We ran PBE+D3 on half-Heusler MgAuSn [F-43m] and found that its average volume per atom is 22.7 Å³ per atom. Measurements on MgAuSn (F-43m) find a volume of 21.95 Å³/atom (diffraction). When HfSnS$_{2}$Se$_{2}$ [P2/m] is calculated with PBE+D3(BJ), the average volume per atom is 23.6 Å³ per atom. When SnSi6C7 [R3m] (-1% biaxial strain in the (0001) plane) is calculated with PET-OMat-S (machine-learned potential), the average volume per atom is 11.1 Å³ per atom. When copper cadmium nitride (Cu$_{2}$Cd$_{2}$N) [P4/mmm] is calculated with AM05 (remark: doubtful: it relaxed to a cell whose proportions differ from the given one's by over 8%), the average volume per atom is 14.8 Å³ per atom.